Simulation summary

When Li2CuAs (lithium copper arsenide) in Fm-3m, No. 225 is calculated with DFT-LDA, the atomic volume is 12.4 Å³/atom.
We ran r2SCAN meta-GGA on ScAuGe (scandium gold germanide) in P63mc, No. 186 and found that its atomic volume is 18.7 Å³/atom. Measurements on ScAuGe (P63mc) find a volume of 18.34 Å³/atom (diffraction).
We ran PET-OMAD-S (machine-learned potential) on Ga3P2Sb in P3m1, No. 156 ((0001)-plane biaxial strain: -3%) and found that its atomic volume is 21.7 Å³/atom.
When Ta2WMoP4 (tantalum tungsten molybdenum phosphide) in P3m1, No. 156 is calculated with DFT (PBEsol), the atomic volume is 14.9 Å³/atom.
When NaCuO in I4/mmm is calculated with LDA+U, the atomic volume is 14.2 Å³/atom. In the lab, it shows a volume of 15.27 Å³/atom (diffraction).
When MoP2 (molybdenum phosphide) in Cmc21, No. 36 is calculated with rSCAN, the atomic volume is 14.7 Å³/atom.
When Sr2ZrNbO6 (strontium zirconium niobium oxide) in P4/mmm, No. 123 (initialized in the P4mm phase) is calculated with r2SCAN meta-GGA, the atomic volume is 13.7 Å³/atom.
When YTlS2 (yttrium thallium sulfide) in P63/mmc, No. 194 is calculated with PET-OMAD-S (machine-learned potential), the atomic volume is 25.0 Å³/atom.
When magnetite (Fe3O4) is calculated with DFT (PBEsol), the atomic volume is 10.1 Å³/atom. In experiments on it, the volume is 10.57 Å³/atom (diffraction).
We ran PET-OMAD-S (machine-learned potential) on Al2TaSbO8 in P2 and found that its atomic volume is 10.1 Å³/atom.
When Bi-I is calculated with DFT (PBEsol), the atomic volume is 34.4 Å³/atom. Measurements on it find a volume of 34.99 Å³/atom (4 K, diffraction).
When Ba3Cd2As4 (barium cadmium arsenide) in C2/m, No. 12 ((100)-plane biaxial strain: +0.5%) is calculated with CHGNet 0.3.0+D3(BJ) (machine-learned potential), the atomic volume is 29.3 Å³/atom. In experiments on unstrained Ba3Cd2As4 (C2/m), the volume is 29.56 Å³/atom (296 K, diffraction).
We ran rev-vdW-DF2 on AsI3 in R-3, No. 148 (P = 2 GPa) and found that its atomic volume is 33.4 Å³/atom. In experiments on AsI3 (R-3) at ambient pressure, the volume is 40.19 Å³/atom (diffraction).
When Zn2STe in R3m (-0.8% biaxial strain in the (0001) plane) is calculated with PET-OMAD-S (machine-learned potential), the atomic volume is 23.2 Å³/atom.
When TiCo in Pm-3m is calculated with vdW-DF-cx, the atomic volume is 12.7 Å³/atom.
We ran rVV10 on ordered ZrSe0.5Te1.5 in P3m1, No. 156 and found that its atomic volume is 30.3 Å³/atom.
When AuI in P42/ncm is calculated with r²SCAN+rVV10, the atomic volume is 32.2 Å³/atom. When it is measured, the volume is 32.48 Å³/atom (diffraction).
When PtCu3Al4 intermetallic in P4/mmm, No. 123 ((001)-plane biaxial strain: -1.5%) is calculated with DFT (PBEsol), the atomic volume is 13.3 Å³/atom.
We ran PW91 on CdHgSSe in R3m and found that its atomic volume is 28.4 Å³/atom.
When cubic perovskite SrZrO3 is calculated with r2SCAN meta-GGA, the atomic volume is 14.2 Å³/atom. In the lab, SrZrO3 (Pnma) shows a volume of 13.79 Å³/atom (diffraction).
We ran r2SCAN meta-GGA on Mg2SiO4 in C2/m, No. 12 (P = 7.5 GPa) and found that its atomic volume is 10.0 Å³/atom. Measurements on Mg2SiO4 (Pnma) at ambient pressure find a volume of 10.37 Å³/atom (diffraction).
When ordered AlP0.5As0.5 in F-43m, No. 216 is calculated with PET-OMAD-S (machine-learned potential), the atomic volume is 21.6 Å³/atom.
We ran PET-OMat-S (machine-learned potential) on ZrTi2Si2Ge in Cmmm, No. 65 (P = 15 GPa) and found that its atomic volume is 14.7 Å³/atom.
When CdF2 in P3121 is calculated with r2SCAN meta-GGA, the atomic volume is 12.9 Å³/atom. Experimentally, CdF2 (Fm-3m) has a volume of 13.03 Å³/atom (diffraction).
When PbCdSe2 (lead cadmium selenide) in R-3m, No. 166 is calculated with PET-MAD-S 1.6 (machine-learned potential), the atomic volume is 26.1 Å³/atom.
We ran DFT (PBE) on SnC (tin carbide) in P63mc, No. 186 (P63mc starting geometry (form 1)) and found that its atomic volume is 16.4 Å³/atom.
When Li2H6SeSO10 in P1, No. 1 is calculated with DFT (PBEsol) (remark: doubtful), the atomic volume is 9.9 Å³/atom.
We ran GFN1-xTB (tight binding) on InGa4AlN6 (indium gallium aluminum nitride) in P3m1, No. 156 and found that its atomic volume is 13.5 Å³/atom.
We ran DFT (PBEsol) on AgIn in P-6m2 (+3% biaxial strain in the (0001) plane) and found that its atomic volume is 20.6 Å³/atom.
When SnGe5 in C2/m (+0.5% biaxial strain in the (001) plane) is calculated with DFT-LDA, the atomic volume is 23.7 Å³/atom.
When K2VS2O7 in P21212 is calculated with PBE+U, the atomic volume is 16.5 Å³/atom.
When SnSi5Ge6 in Cm, No. 8 (under uniaxial strain of -2.4% in the [100] direction) is calculated with PET-OMAD-S (machine-learned potential), the atomic volume is 22.0 Å³/atom.